First-principles data

crystal  space group  system  method  remark  result  expt.
cubic PdTe<sub>2</sub>(001)  Pa-3  16.9 Å slab  r2SCAN  -  calculated band gap 0.00 eV  bulk PdTe2 (P-3m1): band gap 0 eV (a metal, no gap)
CdS  -  (110)-oriented film, thickness ≈ 15 Å  HSE06@PBE  -  electron affinity 4.39 eV  -
monoclinic Ca<sub>2</sub>GeO<sub>4</sub>  P2<sub>1</sub>/c  O-site N (site 2 of 4), 1 out of 16  HSE06  -  calculated gap between filled and empty levels 2.593 eV; net spin moment of the cell 1 μB; largest spin moment on one atom 0.579 μB  -
trigonal SrZn<sub>2</sub>N<sub>2</sub>(11-20)  P-3m1  7.1 Å slab  LDA  doubtful: it includes the strain energy of another functional's geometry  surface energy 1.29 J/m2  -